DFT results

formula  space group  method  mean atomic volume [Å3/atom]  lab value
WNa3O4Cl  P4/nmm  vdW-DF-cx  17.0  volume 16.83 Å³/atom (293 K, diffraction)
calcite-type GaBO3  -  PBEsol  8.6  volume 8.53 Å³/atom (100 K, diffraction)
L21 InHfPd2  -  r²SCAN+D3  17.3  -
X2-Y2SiO5  C2/c  PBE+D3  13.4  volume 13.83 Å³/atom (diffraction)